As measured, Mo2B (I4/mcm) has a volume of 12.15 Å³/atom (diffraction). With GAM, we obtain for Mo2B (P-31m) an atomic volume of 12.8 A^3/atom.

Calculations on Pb4Sn3S7 (R3m) with DFT (PBEsol) yield a calculated bandgap energy of 0.00 eV.

With r²SCAN+D3(BJ), we obtain for PbH3F (Pnma) a ΔE_f of -0.27 eV atom⁻¹.

With r2SCAN meta-GGA, we obtain for TiNbC2 (P4/mmm) an atomic volume of 10.7 A^3/atom.